Simulation summary

compound & symmetry & functional & bulk modulus B [GPa] & lab value \\
\hline
inyoite (CaB$_{3}$O$_{3}$(OH)$_{5}$·4H$_{2}$O) & - & vdW-DF2 & 28 & - \\
mullite-type AlBO$_{4}$Pb & - & rev-vdW-DF2, Reuss's bound, as under hydrostatic pressure & 73 & - \\
pyrite-type platinum diarsenide & - & r²SCAN0 & 172 & bulk modulus = 220 GPa (high-pressure equation of state) \\
LuLF (LiLuF$_{4}$) & I4$_{1}$/a & PBE & 82 & bulk modulus = 85 GPa (scheelite, 298 K, Birch-Murnaghan fit, synchrotron powder XRD) \\
CeAl2 & Fd-3m & RPBE & 68 & bulk modulus = 69 GPa \\
zirconium silicon sulfide (ZrSiS) & P4/nmm & PBE0 & 142 & bulk modulus = 141 GPa (tetragonal PbFCl-type, high-pressure synchrotron XRD) \\
niobium triselenide (NbSe$_{3}$) & P2$_{1}$/m & BEEF-vdW, Reuss's bound, as under hydrostatic pressure & 17 & - \\
BFeO$_{4}$Pb & Pnma & vdW-DF-cx, Reuss's bound, as under hydrostatic pressure & 72 & - \\
rutile germanium oxide & - & RPBE & 182 & bulk modulus = 257.6 GPa (rutile, ultrasonics) \\
cadmium antimonide (CdSb) & Pbca & MS2 & 48 & - \\
zinc potassium cyanide (K$_{2}$Zn(CN)$_{4}$) & Fd$\bar{3}$m & PBE0 & 17 & - \\
zircon-type thulium orthophosphate & - & MS2 & 160 & bulk modulus = 144 GPa (zircon, 300 K, high-pressure XRD) \\
germanium (Ge) & - & r²SCAN+D3 & 74 & bulk modulus = 77 GPa (diamond structure, single crystal) \\
calcite-type ferrous carbonate & - & PBE+U, under hydrostatic pressure & 98 & bulk modulus = 123.7 GPa (siderite, isotropic polycrystal average) \\
K2Ca(CO3)2 & R-3m & HSEsol & 52 & bulk modulus = 48.8 GPa (single crystal, 298 K, single-crystal synchrotron XRD in helium to 6 GPa) \\
chalcopyrite ZGP & - & optB88-vdW & 74 & bulk modulus = 79 GPa (energy-dispersive x-ray diffraction in a diamond anvil cell) \\